PBEsol run on La2NiPd3Zn3Ge3 (P3m1) finished: density = 8.451 g/cm³, mean distance to the nearest neighbour = 2.658 Å, lattice constant a = 5.373 Å, lattice constant c = 8.409 Å, mean distance from Pd to its 6 nearest neighbours = 2.631 Å, mean distance from Ni to its 6 nearest neighbours = 2.559 Å
PET-OMat-S (machine-learned potential) run on LiSbSe2 (P21/m, no. 11) (remark: doubtful) finished: elastic Debye temperature = 211.2 K
PBE run on aluminium antimonide (F-43m, no. 216), neutral Al vacancy, cell size N_atoms = 32 finished: mean outward shift of the defect site's first shell of neighbours = -0.203 Å, largest shift of a host atom = 0.203 Å
PBE+rVV10L run on ordered Hf0.25Zr0.75C (Pm-3m, no. 221) finished: calculated band gap = 0.00 eV
PBEsol run on Hf2TiVSi8 (Cm, no. 8) finished: density of states within about 0.4 eV of the Fermi level = 0.399 states/eV per atom
PET-OMat-S (machine-learned potential) run on WTiNbVO8 (Pm, no. 6) finished: shear modulus (Hill average) = 69.28 GPa, Young's modulus (Hill average) = 185.0 GPa, highest zone-centre vibration of the computed cell = 728.5 cm⁻¹
LDA run on CeZrO2S2 (R3m, no. 160) finished: volume = 17.5 Å³ per atom
PBE run on CdZnC4N4S4 (I-4, no. 82), neutral N vacancy, vs. pure elements, 28 atoms/cell (remark: doubtful: it includes the strain energy of another functional's geometry) finished: formation energy = 2.74 eV
PBEsol run on Pt2Bi3Sb (R-3, no. 148) finished: formation energy = -0.29 eV per atom
PBE0@PBE run on (11-20)-oriented silver tantalate surface (R-3c, no. 167), 8.2 Å thick film finished: calculated band gap = 4.31 eV
r2SCAN run on (010)-oriented TiNbO4 surface (Cmmm, no. 65), 6.8 Å thick film finished: work function = 4.05 eV
HSE06@PBE run on (110)-oriented B3 beryllium telluride surface, 17.8 Å thick film finished: ionization energy = 5.55 eV
r2SCAN run on (110)-oriented zinc blende cadmium(II) sulfide surface (F-43m, no. 216), 10.3 Å thick film finished: calculated band gap = 1.98 eV; vs measured: bulk CdS (sphalerite, F-43m): band gap = 2.4 eV
r²SCAN+rVV10 run on Ti4NbRu5 (P4/m) (remark: doubtful: it includes the strain energy of another functional's geometry) finished: formation energy = -0.73 eV per atom
PBE+D3(BJ) run on HfZrSe2Te2 (P2/m, no. 10), neutral Zr antisite on the Hf site, vs. pure elements, 24 atoms/cell finished: formation energy = -0.09 eV
HSE06@PBE run on CsLiTeO4 (I-4, no. 82) finished: calculated smallest direct gap = 4.656 eV
WC run on Hf3CrN4 (P4/mmm) finished: calculated band gap = 0.00 eV
PBEsol run on L12 AuCu3 (Pm-3m), (111) surface, 8.6 Å film finished: mean distance to the nearest neighbour = 2.586 Å, distance between the film's outermost nuclei = 6.538 Å, shortest distance between two atoms = 2.558 Å
WC run on yttrium hexaboride (Pm-3m, no. 221), neutral Y vacancy, 28-atom simulation cell, B-rich chemical potentials (remark: doubtful: it includes the strain energy of another functional's geometry) finished: formation energy = 1.04 eV
SevenNet-l3i5 (machine-learned potential) run on rhombohedral elemental bismuth (R-3m, no. 166), neutral O interstitial, vs. pure elements, 32 atoms/cell finished: formation energy = -0.81 eV
PBE run on antiperovskite Sr3PbO (Pm-3m, no. 221) finished: bulk modulus = 41 GPa
r2SCAN run on AgTaS3 (Cmcm, no. 63), neutral Cu interstitial, vs. pure elements, 30 atoms/cell (remark: doubtful: it includes the strain energy of another functional's geometry) finished: formation energy = 0.88 eV
PBE run on InGaZnO4 (R3m), (11-20) surface, 5.0 Å film finished: electron affinity = 4.73 eV
r2SCAN run on ordered Mg0.2Zn0.8O (R-3m, no. 166), neutral Mg vacancy, cell size N_atoms = 40 finished: calculated widest gap near the Fermi level = 1.693 eV, calculated gap between filled and empty levels = 0.000 eV; vs measured: Mg0.2Zn0.8O (alloy, wurtzite, P63mc): optical gap = 3.75 eV (film, 300 K, nominal composition, Mg fraction 0.1725 by EDX, Tauc plot of absorption)
PBEsol run on metallic rhodium, (111)-cut slab, t ≈ 11 Å, outermost Rh atoms replaced with Pt finished: density of states within about 0.2 eV of the Fermi level = 1.234 states/eV per atom
LDA run on (110)-oriented beta-YDS surface (C2/m, no. 12), 16.1 Å thick film (remark: doubtful: it includes the strain energy of another functional's geometry) finished: surface energy = 1.37 J/m²
PET-MAD-S 1.6 (machine-learned potential) run on CaMg2 (P63/mmc) finished: volume = 28.7 Å³ per atom; vs measured: volume = 28.62 Å³/atom (diffraction)
PBE+D3(BJ) run on SbAsF6 (Pm, no. 6), substitutional Ge impurity at the As site, 1 of 4 replaced finished: net spin moment of the cell = 1 μB, largest spin moment on one atom = 0.268 μB
r2SCAN run on HfTaPtSe6, sheet finished: work function = 4.58 eV
MS2 run on TlInBi2 (Pmma, no. 51) finished: density of states within about 0.4 eV of the Fermi level = 0.479 states/eV per atom
PBE run on Cs2AgGaCl6 (P-3m1), (11-20) surface, 7.4 Å film finished: electron affinity = 3.11 eV
r2SCAN run on BaTaO3 (R-3m, no. 166), substitutional La impurity at the Ta site, doped with 25% lanthanum and biaxially strained by -2% in the (111) plane finished: density of states within about 0.4 eV of the Fermi level = 0.272 states/eV per atom